Simulation summary

crystal & symmetry & functional & remark & cell volume per atom [Å^3/atom] & experiment \\
\hline
ordered TaAs$_{0.5}$P$_{0.5}$ & Cm & r²SCAN & - & 17 & - \\
MgTe$_{2}$ & Pnnm & GGA-PBEsol & - & 30 & MgTe2 (Pa-3): volume = 28.89 Å³/atom (diffraction) \\
AgAlSSe & I2$_{1}$2$_{1}$2$_{1}$ & HSE & - & 23 & - \\
AlNb & P4/nmm & SevenNet-l3i5 (machine-learned potential) & - & 17 & - \\
Pt$_{2}$Si$_{3}$ & P6$_{3}$/mmc & SevenNet-l3i5 (machine-learned potential) & - & 16 & - \\
Ag$_{2}$Al$_{6}$As$_{3}$PTe$_{4}$ & Fmm2 & HSE & - & 26 & - \\
KTe$_{4}$Y & P4/nbm & MS1 & - & 35 & - \\
Fe$_{2}$Mn$_{2}$Ni & Cm & MEAM (force field) & - & 12 & - \\
Nb3V3C4 & Amm2 & HSE & - & 11 & - \\
Al$_{10}$TiZn$_{4}$Zr & P-1 & r²SCAN & - & 16 & - \\
AsBa$_{2}$BiCd & Cmc2$_{1}$ & PET-MAD-S 1.6+D3(BJ) (machine-learned potential) & - & 35 & - \\
Al$_{3}$Ta$_{2}$ & Fdd2 & r²SCAN & - & 16 & - \\
Hf$_{2}$Pt$_{2}$Se$_{10}$Zr & Cm & rev-vdW-DF2 & - & 24 & - \\
As$_{4}$Ba$_{6}$BiSb & P31m & GGA-PBEsol & - & 38 & - \\
Ta3WC2N2 & Pmm2 & PET-OMAD-S (machine-learned potential) & - & 11 & - \\
MgSe$_{4}$TeZn$_{4}$ & C2 & GGA-PBEsol & doubtful: it relaxed to a cell whose proportions differ from the given one's by over 8% & 24 & - \\
Co & P6/mmm & MEAM (force field) & - & 11 & Co (Fm-3m): volume = 11.13 Å³/atom (291 K, diffraction) \\
Co$_{6}$Rh$_{2}$Ru & Immm & MACE-MPA-0 (machine-learned potential) & - & 12 & - \\
InScSe$_{3}$Zn & Cmcm & HSE & - & 25 & - \\
Cd$_{5}$Te$_{6}$Zn & P31m & bond-order (force field) & - & 33 & - \\
AlInTe$_{3}$ & R3m & vdW-DF3-opt1 & - & 28 & - \\
Ni$_{3}$Pt$_{2}$ & I4/mmm & GGA-PBEsol & - & 12 & - \\
SnC & R-3m & GGA-PBEsol & - & 16 & - \\
scheelite-type O$_{4}$ScV & I4$_{1}$/a & GGA-PBEsol & - & 10 & O4ScV (I41/amd): volume = 11.79 Å³/atom (296 K, diffraction) \\
Cu$_{2}$Fe$_{4}$Ni$_{3}$Pt$_{3}$ & I4/mmm & GGA-PBEsol & - & 12 & - \\
AgAu$_{3}$Sr$_{2}$ & Cm & MACE-MPA-0 (machine-learned potential) & - & 26 & - \\
Mg$_{2}$SrZn$_{2}$ & I4/mmm & GGA-PBEsol & - & 23 & - \\
Pb$_{5}$S$_{6}$Sn & P2/m & GGA-PBEsol & - & 25 & - \\
GaAlPSb & Cm & r²SCAN & - & 24 & - \\
Cu$_{4}$FeS$_{2}$Se$_{2}$ & Fmm2 & r²SCAN & - & 18 & - \\
V4Rh & C2/m & SevenNet-l3i5 (machine-learned potential) & - & 14 & - \\
Cl$_{4}$Pt$_{2}$STe & P1 & rev-vdW-DF2 & - & 23 & - \\